BEEF-vdW gives Ni2InSn3 in Pn-3m (remark: doubtful: it includes the strain energy of another functional's geometry) a formation energy of -0.14 eV/atom.
MS1 predicts that Hf2TiSiO8 in P2/m (remark: doubtful: it includes the strain energy of another functional's geometry) has a formation energy of -3.20 eV/atom.
MACE-MPA-0 (machine-learned potential) gives V3SnGe5 in C2 a formation energy of -0.07 eV/atom.
DFT-PBEsol gives Mn6S4SeTe in Cm (remark: not the ground state) a formation energy of -0.23 eV/atom.
SG4 gives Sb3S4 in P63/m a formation energy of -0.07 eV/atom.
PET-OMat-S (machine-learned potential) predicts that Au4Ga3Sb in I4/mmm has a formation energy of -0.11 eV/atom.
DFT-PBEsol predicts that Lu3SiN in Cmcm has a formation energy of -1.09 eV/atom.
PET-MAD-S 1.6 (machine-learned potential) predicts that Sb4Te3 in R-3m (remark: doubtful: it includes the strain energy of another functional's geometry) has a formation energy of -0.10 eV/atom.
SevenNet-l3i5 (machine-learned potential) predicts that Mg2Y3Ga in P-3m1 has a formation energy of -0.29 eV/atom.
DFT-r2SCAN gives CoPt3Ni3 in Imm2 (remark: doubtful: it includes the strain energy of another functional's geometry) a formation energy of -0.08 eV/atom.
MS0 predicts that ZrCrIr6 in P4/mmm (remark: doubtful: it includes the strain energy of another functional's geometry) has a formation energy of -0.43 eV/atom.
PET-OMat-S (machine-learned potential) gives TaCu5 in P-62m a formation energy of 0.09 eV/atom.
WC gives LiRuC2O6 in R-3 (remark: doubtful: it includes the strain energy of another functional's geometry) a formation energy of -1.38 eV/atom.
MS-B86bl gives ScIrTiSi2 in C2/m (remark: doubtful: it includes the strain energy of another functional's geometry) a formation energy of -0.88 eV/atom.
DFT-r2SCAN gives Ni5Si in P-62m (remark: doubtful: it includes the strain energy of another functional's geometry) a formation energy of -0.23 eV/atom.
DFT (LDA) gives Sc8SnPb3N2 in Amm2 (remark: doubtful: it includes the strain energy of another functional's geometry) a formation energy of -1.17 eV/atom.
MS-B86bl predicts that Sc2CuAlO5 in P3m1 (remark: doubtful: it includes the strain energy of another functional's geometry) has a formation energy of -2.42 eV/atom.
DFT-r2SCAN gives TaTi2Si3C6 in P3m1 a formation energy of -0.15 eV/atom.
DFT-r2SCAN gives HfV2C2 in Immm a formation energy of -0.80 eV/atom.
DFT-HSE06 predicts that VPt3 in Pm-3m has a formation energy of -0.70 eV/atom. Experiment gives VPt3 (I4/mmm) a formation enthalpy of -110 kJ/mol, or -0.284 eV/atom (direct synthesis calorimetry at 1473 K).
DFT-PBEsol gives NiInSn in R3m a formation energy of 0.04 eV/atom.
PBEsol+SOC predicts that LuGa3 in I4/mmm (remark: doubtful: it includes the strain energy of another functional's geometry) has a formation energy of -0.46 eV/atom. In the lab, LuGa3 (Pm-3m) shows a formation enthalpy of -209 kJ/mol, or -0.541 eV/atom (high-temperature direct synthesis calorimetry).
DFT (LDA) gives Mn3GaVSe8 in R3m (remark: doubtful: it includes the strain energy of another functional's geometry) a formation energy of -0.50 eV/atom.
DFT-PBEsol predicts that BaLaNaS3 in Cmcm has a formation energy of -1.83 eV/atom.